Calculated properties

Compound  Space group  Case  Functional  Result  measured
hexagonal MoS2Se2V  P-6m2  (0001) plane strained biaxially by +1.5%  PBE+D3(BJ)  lattice constant a 3.265 Å; lattice constant c 11.94 Å; density 5.558 g/cm³; mean distance to the nearest neighbour 2.450 Å; shortest distance from Mo to its first shell of neighbours 2.522 Å; longest distance from Mo to its first shell of neighbours 2.522 Å  -
trigonal MgMnO10Zn8  P3m1  -  PBE+U  lattice constant a 3.306 Å; lattice constant c 26.57 Å  -
orthorhombic Al10Fe2Tb  Cmcm  -  PBE  lattice constant a 8.936 Å; lattice constant b 10.13 Å; lattice constant c 8.983 Å  a = 8.939, b = 10.116, c = 8.979 Å (1.5 K, neutron powder diffraction, on the paper's own axes)
Cs3Rb3CoO4  P63mc  -  PBE+U  lattice constant a 9.440 Å; lattice constant c 7.193 Å  -